DFT results

- Hf2TaC3 (P-3m1): DFT-r2SCAN E_f -1.04 eV atom⁻¹
- rock-salt scandium monoantimonide (No. 225), ε_biax = +0.5% in the (110) plane: DFT-PBE DOS within ~0.2 eV of EF 0.181 states/eV per atom, mean magnitude of the group velocity on the Fermi surface 6.543 10⁵ m/s, energy difference ΔE with respect to the unstrained lattice 0.380 meV atom⁻¹, average in-plane stress (tensile positive) 0.602 GPa
- 2H-AgCoO2 (P63/mmc): DFT (LDA) volume per atom 10.3 Å³ per atom
- ZnTe (zinc telluride): DFT-PBEsol incompressibility 52 GPa [experiment: bulk modulus = 50.9 GPa]
- trigonal ordered Ge₀.₂₅Si₀.₇₅ (No. 156), -0.5% [0001] uniaxial strain: DFT-PBE calculated Eg^dir 0.727 eV
- cubic cobalt diselenide: PET-OMAD-S (machine-learned potential) VRH shear modulus G 73.04 GPa, isotropic Young's modulus in the Voigt–Reuss–Hill (VRH) scheme 182.9 GPa, second-order elastic constant C11 235.2 GPa, second-order elastic constant C12 67.07 GPa, second-order elastic constant C44 66.48 GPa, Poisson's ratio (Voigt–Reuss–Hill average) 0.252
- B1 lithium hydride: GW (G0W0@LDA) calculated Eg 4.62 eV
- tetragonal Ga₃P₂As (No. 119): DFT-PBEsol lowest optical-branch frequency at the BZ center (negative for an imaginary mode) 82.10 cm⁻¹, direction-averaged lattice contribution to the thermal conductivity at 300 K 37.05 W/(m K), 300 K lattice thermal conductivity (LTC) transverse to the c axis 40.92 W/(m K), Tr(κL)/3 at 300 K with zero isotopic mass variance 38.19 W/(m K)
- CuAu-ordered GaAlN2 (P-4m2), +2.4% biaxial strain in the (001) plane: DFT-PBEsol incompressibility 179 GPa
- Nb (columbium): DFT (LDA) incompressibility 192 GPa [experiment: bulk modulus = 169 GPa (bcc)]
- NbC (P63/mmc): DFT-PBEsol (remark: doubtful) mean magnitude of the group velocity on the Fermi surface 4.337 10⁵ m/s
- CrB-type niobium monoboride: DFT-r2SCAN E_f -0.85 eV atom⁻¹
- hexagonal Au₂AgSn (No. 187): DFT-PBE volume per atom 22.7 Å³ per atom
- tetragonal ordered GaAs₀.₇₅Sb₀.₂₅ (No. 121): DFT (LDA) volume per atom 23.3 Å³ per atom
- InAl2P2As (I-4m2): PET-OMAD-S (machine-learned potential) lowest optical-branch frequency at the BZ center (negative for an imaginary mode) 73.48 cm⁻¹, direction-averaged lattice contribution to the thermal conductivity at 300 K 23.50 W/(m K), 300 K lattice thermal conductivity (LTC) transverse to the c axis 27.14 W/(m K), Tr(κL)/3 at 300 K with zero isotopic mass variance 23.54 W/(m K)
- trigonal LiTiO₂ (No. 164): DFT-PBEsol in-plane ρλ product 7.650 10⁻¹⁶ Ω m², c-axis resistivity–mean free path product 152.5 10⁻¹⁶ Ω m²